First-principles data

Compound	Space group	System	measured	Theory	Remark	Result
AlB2N3	I-4m2, No. 119	-0.8% biaxial strain in the (001) plane	-	revPBE	doubtful	mh* (harmonic average over directions) 0.773 m0
B3 AlP	-	-1% biaxial strain in the (001) plane	unstrained AlP (zincblende, F-43m): band gap 2.43 eV (300 K, indirect)	GW (G0W0 from PBE)	-	theoretical VBM–CBM gap 2.26 eV
KF	Fm-3m	-	highest zone-centre phonon 185.8 cm⁻¹	rSCAN	without LO-TO splitting	top zone-centre optical mode 200 cm-1
B6P	R-3m	+2.4% biaxial strain in the (0001) plane, other dimensions held	-	GGA-PBEsol	doubtful	mh* (harmonic average over directions) 0.700 m0